| compound | symmetry | case | functional | remark | result | experimental value |
|---|---|---|---|---|---|---|
| MnIr2Zn | Fm-3m | - | AM05 | not the ground state | calculated band gap 0.00 eV | - |
| Ba2HfSe4 | I4/mmm | - | r²SCAN | - | calculated band gap 0.84 eV | - |
| Sc3Au2Ga4 | C2/m | - | r2SCAN-L | doubtful: it includes the strain energy of another functional's geometry | formation energy -0.66 eV/atom | - |
| Ag2AlTlS4 | I-4 | - | PET-OMat-S (machine-learned potential) | - | formation energy -0.46 eV/atom | - |
| Ba4Pt | Pm-3m | - | r²SCAN | - | formation energy -0.42 eV/atom | - |
| C10H8BCl2N2 | P-1 | at 4 GPa | HSE06+D3 | - | calculated band gap 0.38 eV | - |
| Ga2Al6N4Sb3As | Cm | - | r²SCAN | - | volume 18.3 Å³/atom | - |
| KLuO2 | P63/mmc | - | PBEsol | - | electron effective mass 0.39 m_e | - |
| CrMoMn2Rh12 | I4/mmm | - | PET-OMat-S (machine-learned potential) | - | shear modulus (Hill average) 131.0 GPa; Young's modulus (Hill average) 328.0 GPa; elastic constant C11 330.8 GPa; elastic constant C12 153.8 GPa; elastic constant C13 167.7 GPa; elastic constant C33 348.4 GPa | - |
| Nb3PbC | Cmcm | - | r²SCAN | - | density 9.675 g/cm³; mean distance to the nearest neighbour 2.336 Å; lattice constant a 3.320 Å; lattice constant b 12.12 Å; lattice constant c 8.495 Å; mean distance from the Pb site to its 8 nearest neighbours 2.982 Å | - |
| WN | P6_3/mmc | - | AM05 | - | volume 10.0 Å³/atom | WN (P-6m2): volume 10.23 Å³/atom (diffraction) |
| Ta3O8 | Pmma | - | HSEsol | - | calculated band gap 0.00 eV | - |